DFT results

CuAu-ordered InGaSb2 by DFT (PBEsol) → volume 31.6 Å3/atom
hcp Al (P63/mmc) by EAM (force field) → volume 17.0 Å3/atom [experiment: Al (Fm-3m): volume 16.60 Å³/atom (diffraction)]
CoMn (Pmmn) by PET-OMat-S (machine-learned potential) → volume 10.3 Å3/atom
In2NAs (P3m1), biaxial ε_∥ = -1.5%, (0001) plane by PET-OMat-S (machine-learned potential) → volume 21.9 Å3/atom
GaPO4 (gallium orthophosphate) (I-4) by DFT-LDA → volume 13.2 Å3/atom [experiment: GaPO4 (P3121): volume 12.74 Å³/atom (293 K, diffraction)]
La2YLuO6 (Pm), +3% strain applied along the [100] axis by DFT (PBE) → volume 15.1 Å3/atom
Hf2Si3N5 (I4/mmm) by DFT (PBEsol) → volume 10.2 Å3/atom
rhombohedral silver bismuth selenide, +3.6% strain applied along the [11-20] axis by MACE-MPA-0 (machine-learned potential) → volume 25.6 Å3/atom [experiment: unstrained AgBiSe2 (R-3m): volume 24.77 Å³/atom (diffraction)]
TaP (P-6m2), -0.75% biaxial strain in the (11-20) plane by r2SCAN meta-GGA → volume 15.7 Å3/atom
SnSi2Ge3 (P3m1) by GFN1-xTB (tight binding) → volume 24.6 Å3/atom
BaCaZr2O6 (Amm2) by SevenNet-0 (machine-learned potential) → volume 15.1 Å3/atom
Mo4SSe7 (P3m1) by PBE+D3(BJ) → volume 19.4 Å3/atom